Simulation summary

We ran DFT (r2SCAN) on Pt (Fm-3m) (-1.6% uniaxial strain along [110]) and found that its phonon-limited resistivity at 300 K is 10.1 μΩ cm. Experiment gives unstrained Pt (Fm-3m) a resistivity of 10 μΩ cm (bulk). When trigonal CoAgAl3 intermetallic (#156) is calculated with EAM (force field), the volume is 16.9 Å³ per atom. When rock salt NbC (+1.6% (111) biaxial strain) is calculated with MEAM (force field), the lowest optical phonon at the zone centre (negative if imaginary) is 513.4 cm⁻¹. We ran DFT (r2SCAN) on CuAu I (under 3 GPa) and found that its density of states within about 0.2 eV of the Fermi level is 0.289 states/eV per atom and its mean Fermi velocity is 11.74 10⁵ m/s. We ran DFT (PBE) on L12 Cu3Au and found that its density of states within about 0.2 eV of the Fermi level is 0.314 states/eV per atom and its mean Fermi velocity is 8.470 10⁵ m/s. We ran DFT (PBEsol) on trigonal indium aluminum nitride (InAl2N3) (#156) (-3% (0001) biaxial strain) and found that its elastic constant C33 is 440.0 GPa, its elastic constant C44 is 60.97 GPa, its energy relative to the unstrained cell is 27.51 meV/atom, its mean in-plane stress, positive in tension is -12.50 GPa, its Poisson's ratio (Hill average) is 0.319 and its longitudinal speed of sound in a polycrystal is 7.934 km/s. When cubic hafnium nitride (HfN) (#225) (keeping the HfC lattice) is calculated with DFT (r2SCAN), the theoretical band gap is 0.00 eV. As measured, unstrained HfN (Fm-3m) has a band gap of 0 eV (a metal, no gap). When hexagonal tantalum molybdenum nitride (Ta2MoN3) (#187) is calculated with DFT (PBEsol), the formation energy is -1.02 eV per atom. When MgCdSe2 (P3m1) is calculated with HSE06@PBE, the theoretical smallest direct gap is 2.238 eV. We ran DFT (PBEsol) on cubic BAs (+2% (001) biaxial strain) and found that its density is 5.063 g/cm³, its mean distance to the nearest neighbour is 2.091 Å, its shortest distance from B to its first shell of neighbours is 2.091 Å, its longest distance from B to its first shell of neighbours is 2.091 Å and its strain normal to the (001) plane is -1.058 %. In experiments on unstrained BAs (F-43m), the density is 5.22 g/cm³. When half-Heusler AlLiSi (+1% (110) biaxial strain) is calculated with PBEsol+D3(BJ), the energy relative to the unstrained cell is 1.692 meV/atom and the mean in-plane stress, positive in tension is 1.615 GPa. When wurtzite GeC (-1% (0001) biaxial strain) is calculated with DFT (PBEsol) (remark: without LO-TO splitting), the highest zone-center phonon is 772 cm⁻¹. When Bi2O2Se (I4/mmm) (+2.25% biaxial strain in the (001) plane) is calculated with PBE+D4, the theoretical band gap is 0.21 eV. When tetragonal zinc aluminum telluride (ZnAl2Te4) (#82) is calculated with PET-OMAD-S (machine-learned potential), the bulk modulus is 32 GPa. We ran DFT (r2SCAN) on hexagonal ordered Si0.5Ge0.5 (#187) (+2.4% (0001) biaxial strain) and found that its strain normal to the (0001) plane is -0.542 %. When rock-salt LiCl (Fm-3m) (+1.5% biaxial strain in the (110) plane) is calculated with DFT (PBEsol) (remark: without LO-TO splitting), the highest zone-center phonon is 203 cm⁻¹. In the lab, LiCl (Fm-3m) shows a highest zone-centre phonon of 201 cm⁻¹ (film, far-infrared transmission).